Computed values

Calculations on the (110) facet of CrCu8 (I4/mmm) (10.8 Å thick) with DFT-r2SCAN yield a mean NN distance of 2.503 Å, a film thickness measured between the outermost atomic centers of 8.999 Å and a minimum interatomic distance of 2.480 Å.
With DFT-r2SCAN, we obtain for ZrIn2 (I4_1/amd) an enthalpy of formation of -0.40 eV/atom. When it is measured, the formation enthalpy is -114.6 kJ/mol (298 K, drop solution calorimetry in liquid aluminium).